First-principles data

| Compound | Space group | Case | observed | Method | Remark | Top optical phonon [cm⁻¹] |
|---|---|---|---|---|---|---|
| SiGe5 | I-4m2 | at 1.5 GPa | - | DFT (LDA) | without LO-TO splitting | 410 |
| Sc₃C₂Br | P3̄m1, no. 164 | in the unit cell of Sc₃C₂Cl | - | DFT (r2SCAN) | without LO-TO splitting | 634 |
| ordered InAs₀.₅P₀.₅ | P4̄m2, no. 115 | +2% axial strain along [001] at fixed cross-section | - | DFT (PBE) | without LO-TO splitting | 271 |
| Mg2ZrSiO6 | Pmm2 | - | - | MACE-MPA-0+D3(BJ) (machine-learned potential) | without LO-TO splitting | 883 |
| TiNb₂Mo₃N₆ | P3m1, no. 156 | - | - | PET-OMAD-S (machine-learned potential) | without LO-TO splitting | 595 |
| AlB₃N₃As | P3m1, no. 156 | - | - | GFN1-xTB (tight binding) | without LO-TO splitting | 985 |
| ordered Si₀.₅Ge₀.₅ | P3̄m1, no. 164 | - | Si0.5Ge0.5 (diamond-type random alloy, Fd-3m): highest zone-centre phonon 490 cm⁻¹ (film, 300 K, Raman scattering) | DFT (LDA) | without LO-TO splitting | 484 |
| AlGa3P4 | P-43m | -3% biaxial strain in the (001) plane | - | GFN1-xTB (tight binding) | without LO-TO splitting | 389 |